Crystal & Symmetry & Case & Theory & Lattice constant a [Å] & Density [g/cm³] & Mean distance to the nearest neighbour [Å] & Mean distance from the Co site to its 8 nearest neighbours [Å] & observed \\
\hline
cubic intermetallic MnRhCoSn & F-43m & at p = 15 GPa & DFT (PBEsol) & 5.944 & 10.61 & 2.574 & 2.574 & MnRhCoSn (F-43m) at ambient pressure: a = 6.149 Å (powder XRD) \\